DFT results

formula & space group & case & method & remark & highest Γ-point phonon frequency [cm^-1] & experimental value \\
\hline
tetragonal BaTiO$_3$ & - & +3% biaxial strain in the (100) plane, other dimensions held & DFT (LDA) & without LO-TO splitting & 539 & unstrained BaTiO3 (P4mm): highest zone-centre phonon = 515 cm⁻¹ (single crystal, Raman) \\
orthorhombic VRe$_3$ & Cmmm, No. 65 & - & PET-OMat-S (machine-learned potential) & without LO-TO splitting & 260 & - \\
epsilon-FeSi & P213 & at 4 GPa & DFT-PBE & without LO-TO splitting & 478 & FeSi (cubic B20, P213) at ambient pressure: highest zone-centre phonon = 454 cm⁻¹ (single crystal, 4 K, far-infrared reflectivity) \\
Ba2ZrPbO6 & P4/mmm & - & SevenNet-l3i5 (machine-learned potential) & without LO-TO splitting & 697 & - \\
Mo2PtNi & P2/m & - & DFT-PBE & without LO-TO splitting & 229 & - \\
orthorhombic TiCrO$_4$ & Pmn2$_1$, No. 31 & - & CHGNet 0.3.0 (machine-learned potential) & without LO-TO splitting & 666 & - \\
orthorhombic AlRhCo$_2$ & Pmmm, No. 47 & - & MACE-MPA-0 (machine-learned potential) & without LO-TO splitting & 291 & - \\
GaAlN2 & R3m & - & DFT (r2SCAN) & without LO-TO splitting & 728 & - \\
trigonal ordered Hg$_{0.5}$Zn$_{0.5}$S & P3m1, No. 156 & -3% uniaxial strain along [11-20] & DFT-PBEsol & without LO-TO splitting & 329 & - \\
trigonal ZrS$_2$ & P-3m1, No. 164 & - & DFT (LDA) & without LO-TO splitting & 329 & highest zone-centre phonon = 335 cm⁻¹ (Raman at room temperature) \\
Rb2NaBiF6 & P4/mmm & - & DFT-PBEsol & without LO-TO splitting & 434 & - \\
gamma-CuBr & - & +2% biaxial strain in the (001) plane & DFT-PBEsol & without LO-TO splitting & 144 & unstrained CuBr (F-43m): highest zone-centre phonon = 138 cm⁻¹ (single crystal, 80 K, Raman) \\
rhombohedral ordered InTe$_{0.5}$Se$_{0.5}$ & R3m, No. 160 & - & rev-vdW-DF2 & without LO-TO splitting & 204 & - \\
tetragonal ScLiZr$_2$O$_6$ & I-42m, No. 121 & - & SevenNet-l3i5 (machine-learned potential) & without LO-TO splitting & 813 & - \\
diamond cubic Sn & - & - & LAK & without LO-TO splitting & 180 & Sn (alpha-Sn, diamond structure, Fd-3m): highest zone-centre phonon = 197 cm⁻¹ (film, Raman spectroscopy) \\
silver subfluoride (Ag2F) & P-3m1 & - & PBE+SOC & without LO-TO splitting & 253 & - \\
rhombohedral ScGaO$_3$ & R32, No. 155 & +1.2% biaxial strain in the (0001) plane & DFT-PBE & without LO-TO splitting & 611 & - \\
hexagonal B$_4$N$_3$P & P-6m2, No. 187 & - & DFT (LDA) & without LO-TO splitting & 1680 & - \\
rhombohedral Mg$_2$TiSiO$_6$ & R3, No. 146 & +3% uniaxial strain along [0001] & MACE-MPA-0 (machine-learned potential) & without LO-TO splitting & 713 & - \\
orthorhombic TiPb$_2$NbO$_6$ & Pmm2, No. 25 & - & MACE-MPA-0 (machine-learned potential) & without LO-TO splitting & 566 & - \\
tetragonal W$_2$MoO$_9$ & P4/mmm, No. 123 & - & CHGNet 0.3.0 (machine-learned potential) & without LO-TO splitting & 819 & - \\
trigonal YScAlN$_3$ & P3m1, No. 156 & - & DFT-PBE & without LO-TO splitting & 649 & - \\
rhombohedral PbAs$_2$Se$_2$Te$_2$ & R-3m, No. 166 & - & rVV10 & without LO-TO splitting & 194 & - \\
cubic SrTiO$_3$ & - & +2% uniaxial strain along [110] & rigid-ion Morse (force field) & without LO-TO splitting & 693 & unstrained SrTiO3 (cubic perovskite, Pm-3m): highest zone-centre phonon = 546 cm⁻¹ (earlier experimental reports) \\
AlGaPN & Pm & - & MACE-MPA-0 (machine-learned potential) & without LO-TO splitting & 556 & - \\
cubic Li$_2$IrGa & F-43m, No. 216 & - & SevenNet-l3i5 (machine-learned potential) & without LO-TO splitting & 420 & - \\
tetragonal LuCoMnSi$_2$ & I-4m2, No. 119 & - & SevenNet-0 (machine-learned potential) & without LO-TO splitting & 374 & - \\
Cu2SSe & P-6m2 & - & DFT-PBEsol & without LO-TO splitting & 222 & - \\
PbCd3Se2Te2 & R3m & - & PET-OMat-S (machine-learned potential) & without LO-TO splitting & 131 & - \\
tetragonal RhMoAl$_2$ & P4/mmm, No. 123 & - & DFT-PBE & without LO-TO splitting & 380 & - \\
rhombohedral Ag$_3$NiAl$_4$ & R3, No. 146 & - & PET-OMat-S (machine-learned potential) & without LO-TO splitting & 308 & - \\
Ni3Au3Sn2 & P-6m2 & - & MACE-MPA-0 (machine-learned potential) & without LO-TO splitting & 178 & - \\